Benchmark for Lu5Au2Te2 (Cmce)

Volume: calculated: r²SCAN+rVV10 25.04 Å³/atom | lab: 25.13 Å³/atom (293 K, diffraction)